| crystal | space group | functional | mean atomic volume [Å3/atom] | experimental value |
|---|---|---|---|---|
| B11 TiAg | P4/nmm | r²SCAN+rVV10 | 16.9 | TiAg (P4/mmm): volume 17.17 Å³/atom (diffraction) |
| thallium selenate | Pnma | vdW-DF-cx | 18.5 | volume 18.91 Å³/atom (diffraction) |